r²SCAN run on monoclinic Sn2Bi2Te2S3 (space group Cm) finished: CBM effective mass = 0.34 m_0
r²SCAN run on orthorhombic SrZnHgAl2 (space group Cmcm) finished: V/N = 21.8 Å³/atom
DFT-LDA run on orthorhombic SnSi3 (space group Pmmn) finished: V/N = 22.5 Å³/atom
MACE-MPA-0 (machine-learned potential) run on NbRu2In (space group R-3m), on the lattice of CrRu2In finished: largest normal-mode wavenumber at the simulation cell's Brillouin-zone center = 254.8 cm^-1
vdW-DF3-opt2 run on rhombohedral Ga2B5As2Sb5 (space group R3m) finished: N(E) within ~0.4 eV of E_F = 0.152 states/eV per atom
PET-MAD-S 1.6 (machine-learned potential) run on tetragonal BeLiAgGeS4 (space group I-4) finished: heat of formation = -0.81 eV per atom
r2SCAN+rVV10 run on trigonal HfZrSe3Te (space group P3m1), biaxially strained by -1% in the (0001) plane finished: a-axis lattice constant = 3.783 angstrom, cell length c = 12.76 angstrom, calculated density = 6.660 g/cm^3, mean nearest-neighbor separation = 2.707 angstrom, d_min(Se–first shell) = 2.649 angstrom, longest Se bond length in the first coordination shell = 2.692 angstrom
PET-MAD-S 1.6 (machine-learned potential) run on Mg4Si3GeN8 (space group P1) finished: MgSiN2–MgGeN2 mixing energy (Pna21 endmembers as reference) = 2.386 meV/atom
r²SCAN run on orthorhombic BaSrCaFeO5 (space group Imm2) (remark: doubtful) finished: frequency of the lowest Γ-point optical mode (negative values denote imaginary frequencies) = 80.39 cm^-1
HSE run on Mg5InAl (space group P4/mmm) (remark: doubtful: it includes the strain energy of another functional's geometry) finished: heat of formation = 0.03 eV per atom
SevenNet-l3i5 (machine-learned potential) run on orthorhombic Hf2AlN (space group Immm) finished: V/N = 15.6 Å³/atom
PET-OMat-S (machine-learned potential) run on Rh2CuAl9 (space group P-3m1) finished: G_VRH = 36.36 GPa, polycrystalline Young's modulus (Hill) = 98.58 GPa, elastic constant C11 = 161.4 GPa, elastic constant C12 = 89.36 GPa, elastic constant C13 = 92.83 GPa, elastic constant C33 = 152.4 GPa
MACE-MPA-0 (machine-learned potential) run on ScMoN3 (space group Ama2), +4.5% biaxial strain in the (100) plane finished: frequency of the lowest Γ-point optical mode (negative values denote imaginary frequencies) = -92.59 cm^-1
r²SCAN run on monoclinic Sr2Mg2Zn2Si3Ge (space group C2), lattice parameters set to Sr2Mg2Au2Si3Ge values finished: N(E) within ~0.2 eV of E_F = 0.235 states/eV per atom
HSE run on orthorhombic Zr2AuZn (space group Cmmm) finished: heat of formation = -0.35 eV per atom
GGA-PBEsol run on triclinic AgAlCl3Br (space group P1), lattice parameters set to AgGaCl3Br values finished: low-frequency dielectric constant = 4.9
MS-B86bl run on orthorhombic Zr2TaC3 (space group Immm) finished: heat of formation = -0.85 eV per atom
r²SCAN run on orthorhombic V2PtSi2 (space group Immm) finished: N(E) within ~0.2 eV of E_F = 0.609 states/eV per atom
HSE06+D3(BJ) run on orthorhombic Ga2S2BrI (space group Pmm2) finished: calculated smallest direct gap = 1.755 eV, G_VRH = 21.42 GPa, polycrystalline Young's modulus (Hill) = 52.33 GPa, polycrystalline Poisson's ratio ν (Hill average) = 0.222
PBEsol0 run on tetragonal germanium ditelluride (GeTe2) (space group P41212) finished: calculated E_g = 1.64 eV; vs lab value: GeTe2 (phase not stated): optical gap = 0.84 eV (film, annealed at 80 °C, partly crystallised, Tauc plot)
MS2 run on hcp ruthenium (space group P63/mmc), uniaxially strained by -2% along [1-100] finished: calculated E_g = 0.00 eV; vs lab value: unstrained Ru (P63/mmc): band gap = 0 eV (a metal, no gap)
r2SCAN+SOC run on VFe2ScN (space group P4/mmm) finished: N(E) within ~0.4 eV of E_F = 0.698 states/eV per atom, maximum atom-resolved spin moment = 2.274 μB, largest single-atom μ_orb (magnitude) = 0.041 μB
SevenNet-l3i5 (machine-learned potential) run on BiYF6 (space group Fm-3m) finished: G_VRH = 26.69 GPa, polycrystalline Young's modulus (Hill) = 69.96 GPa, polycrystalline Poisson's ratio ν (Hill average) = 0.311
HSE run on Sn2GeSiO8 (space group Cmmm) finished: calculated smallest direct gap = 3.407 eV
PET-OMAD-S (machine-learned potential) run on tetragonal BaZrN2 (space group P4/nmm) finished: elastic constant C44 = 28.71 GPa, polycrystalline Poisson's ratio ν (Hill average) = 0.390, polycrystalline longitudinal elastic wave velocity v_l = 4.780 km s⁻¹, v_t (polycrystal) = 2.027 km s⁻¹, θ_D from the mean sound velocity = 261.1 K
SevenNet-0 (machine-learned potential) run on BaCuIn3 (space group Pm-3m) finished: heat of formation = -0.21 eV per atom
r2SCAN+rVV10 run on trigonal PbAl2Si2O8 (space group P-3) finished: V/N = 13.7 Å³/atom
HSE run on Zr2NbTaN4 (space group Pmm2) finished: N(E) within ~0.2 eV of E_F = 0.300 states/eV per atom
GGA-PBEsol run on NaO3 (space group P21), at 20 GPa (remark: doubtful: the cell's symmetry or starting geometry may have kept it from a lower structure) finished: frequency of the lowest Γ-point optical mode (negative values denote imaginary frequencies) = 77.80 cm^-1
r²SCAN run on trigonal Y2Zn6Sn (space group P-3m1) finished: calculated density = 6.828 g/cm^3, mean nearest-neighbor separation = 2.686 angstrom, a-axis lattice constant = 5.743 angstrom, cell length c = 5.864 angstrom, average nearest-neighbor distance at the 6-coordinate Sn site = 2.750 angstrom
GGA-PBEsol run on hexagonal NaAlAsH (space group P63mc) finished: heat of formation = -0.41 eV per atom
r2SCAN+D3(BJ)-ATM run on rhombohedral LiIn2NbO6 (space group R3) finished: CBM effective mass = 0.49 m_0